AlN, uniaxial [11-20] strain of +1.5%
functional: PBEsol
atomic volume: 11 Å³ per atom
lab value: unstrained AlN (P63mc): volume = 10.43 Å³/atom (diffraction)

Al2AgTi (space group I-4m2, No. 119)
functional: EAM (force field)
atomic volume: 17 Å³ per atom

Ag (space group Fm-3m), at 3 GPa
functional: PBEsol
atomic volume: 16 Å³ per atom
lab value: Ag (Fm-3m) at ambient pressure: volume = 17.05 Å³/atom (293 K, diffraction)

A15 IrV3
functional: LDA
atomic volume: 13 Å³ per atom
lab value: volume = 13.70 Å³/atom (diffraction)

alpha-Ta2C (space group P-3m1), at 9 GPa
functional: rev-vdW-DF2
atomic volume: 13 Å³ per atom
lab value: Ta2C (P-3m1) at ambient pressure: volume = 13.77 Å³/atom (293 K, diffraction)

hcp Zn
functional: PBEsol
atomic volume: 14 Å³ per atom
lab value: volume = 15.21 Å³/atom (diffraction)

HfZrC2 (space group R-3m)
functional: PBE
atomic volume: 13 Å³ per atom

LaYS2 (space group P4/mmm)
functional: PBE
atomic volume: 23 Å³ per atom